| Compound | Symmetry | Functional | Cell volume per atom [Å3/atom] | measured |
|---|---|---|---|---|
| ordered In$_{0.5}$AlGa$_{0.5}$O$_{3}$ | Cm | MACE-MPA-0+D3(BJ) (machine-learned potential) | 11.1 | - |
| ordered Hf$_{0.5}$Ti$_{0.5}$N | Pmmn | r²SCAN | 10.6 | - |
| ordered BeTe$_{0.5}$Se$_{0.5}$ | P$\bar{4}$m2 | GFN1-xTB (tight binding) | 19.3 | - |
| NdN | Fm-3m | r²SCAN | 16.7 | volume = 17.08 Å³/atom (diffraction) |
| Ga3Al2PSb2As2 | Cm | GGA-PBE | 25.4 | - |
| Pt$_{3}$CoSi$_{4}$ | Cm | GGA-PBEsol | 14.0 | - |
| PdNiAl3 | P3m1 | PET-OMat-S (machine-learned potential) | 15.0 | - |
| rock-salt BaS | Fm-3m | GGA-PBE | 33.2 | volume = 32.58 Å³/atom (diffraction) |